Computed values

We ran r2SCAN+D3(BJ) on YScGaN3 (P3m1) (remark: without LO-TO splitting) and found that its maximum zone-center phonon frequency (no LO-TO splitting) is 639 cm-1.
We ran vdW-DF on fluorite-type cobalt disilicide (biaxially strained by -1% in the (001) plane) (remark: without LO-TO splitting) and found that its maximum zone-center phonon frequency (no LO-TO splitting) is 314 cm-1.
When Ga$_{2}$PdPt (P4/mmm) (in the unit cell of PtNiGa$_{2}$) is calculated with DFT (PBEsol) (remark: without LO-TO splitting), the maximum zone-center phonon frequency (no LO-TO splitting) is 240 cm-1.
We ran PET-OMat-S (machine-learned potential) on LiBaTiH6 (F-43m) (remark: without LO-TO splitting) and found that its maximum zone-center phonon frequency (no LO-TO splitting) is 1389 cm-1.
When ordered CoGe$_{0.5}$Si$_{0.5}$ (P2$_{1}$) (+1.2% [001] uniaxial strain) is calculated with r2SCAN meta-GGA (remark: without LO-TO splitting), the maximum zone-center phonon frequency (no LO-TO splitting) is 420 cm-1.
When half-Heusler HfPtGe (F-43m) is calculated with DFT (PBEsol) (remark: without LO-TO splitting), the maximum zone-center phonon frequency (no LO-TO splitting) is 184 cm-1.
When Cu$_{3}$Co$_{7}$ (Amm2) is calculated with MEAM (force field) (remark: without LO-TO splitting), the maximum zone-center phonon frequency (no LO-TO splitting) is 271 cm-1.
As measured, PbF2 (Fm-3m) has a highest zone-centre phonon of 257 cm⁻¹ (300 K, Raman scattering). When β-lead fluoride is calculated with PW91 (remark: without LO-TO splitting), the maximum zone-center phonon frequency (no LO-TO splitting) is 239 cm-1.
When SnAg$_{2}$Cd (F$\bar{4}$3m) is calculated with PET-OMat-S (machine-learned potential) (remark: without LO-TO splitting), the maximum zone-center phonon frequency (no LO-TO splitting) is 103 cm-1.
We ran DFT (PBEsol) on LaAl2GaO6 (R3) (on the lattice of InAl2GaO6) (remark: without LO-TO splitting) and found that its maximum zone-center phonon frequency (no LO-TO splitting) is 791 cm-1.
We ran DFT (PBE) on lithium hexafluorophosphate (R$\bar{3}$) (biaxially strained by +3% in the (0001) plane) (remark: without LO-TO splitting) and found that its maximum zone-center phonon frequency (no LO-TO splitting) is 769 cm-1.
When Pb3HfNb2O9 (Cmmm) is calculated with MACE-MPA-0 (machine-learned potential) (remark: without LO-TO splitting), the maximum zone-center phonon frequency (no LO-TO splitting) is 634 cm-1.